Computed values

Calculations on SrOs2O6 [P-31m] (+1% (0001) biaxial strain) with GGA-PBEsol yield a strain energy Es of 2.393 meV per atom and a mean in-plane stress σ∥ (positive = tensile) of 2.785 GPa. With r2SCAN-L, we obtain for ordered CaGe0.5Si0.5 [Amm2] an average volume per atom of 23.8 Å3/atom. With GGA-PBEsol, we obtain for AgAuSn [R-3m] a bulk resistivity × MFP, c direction of 21.89 10⁻¹⁶ Ω m². With HSE, we obtain for MnGa [P2_13] (remark: doubtful) an average volume per atom of 16.8 Å3/atom. With GGA-PBEsol, we obtain for Ca2SiTe4 [I-42m] a me* of 0.62 mₑ. Calculations on HgCd2S2Se [Imm2] with r²SCAN yield a me* of 0.08 mₑ. Calculations on LaY2NC2 [P-3m1] (-1% (0001) biaxial strain) with GGA-PBEsol yield a N(E) within ~0.2 eV of EF of 1.096 states/eV per atom, a strain energy Es of 2.448 meV per atom and a mean in-plane stress σ∥ (positive = tensile) of -2.420 GPa. With MS-PBEl, we obtain for CaPtNiGa2 [I-4m2] a N(E) within ~0.2 eV of EF of 0.476 states/eV per atom. With OFR2, we obtain for WNiP [P-62m] (remark: doubtful: it includes the strain energy of another functional's geometry) a formation energy from the elements of -0.34 eV atom⁻¹. Calculations on AgAuCd2Ga2Te6 [P1] with r2SCAN+D4 yield an average volume per atom of 31.6 Å3/atom. With r²SCAN, we obtain for RaTiO3 [Pm-3m] a calculated density of 8.044 g/cm^3, a mean distance to the closest neighbouring atom of 2.193 Å, an a of 4.050 Å and an average of the 6 shortest interatomic distances from the Ti site of 2.025 Å. In the lab, Y2O3 (Ia-3) shows a band gap of 5.6 eV (approximate value). Calculations on A-type Y2O3 [P-3m1] with LC-ωPBE yield a calculated smallest direct gap of 11.59 eV. As measured, unstrained TiO2 (P42/mnm) has a volume of 10.39 Å³/atom (diffraction). With DFT-LDA, we obtain for α-PbO2-type TiO2 (-1.5% (001) biaxial strain) an average volume per atom of 9.7 Å3/atom. With Hartree-Fock, we obtain for Ba2ZrS2Te2 [I4/mmm] a calculated energy gap of 6.00 eV. Calculations on Zn4SeS2Te [I-4] with GGA-PBEsol yield a lowest q = 0 optical phonon frequency ν_opt (minus sign if imaginary) of 70.10 1/cm, a mean high-frequency relative permittivity of 7.265, a long-wavelength refractive index n∞ averaged over polarisation directions of 2.695 and a double refraction (ne − no) of 0.018. Calculations on Pt2CuB [P-3m1] (on the lattice of Pt2AgB) with r²SCAN yield a bulk resistivity × MFP, basal plane of 16.82 10⁻¹⁶ Ω m² and a bulk resistivity × MFP, c direction of 12.23 10⁻¹⁶ Ω m².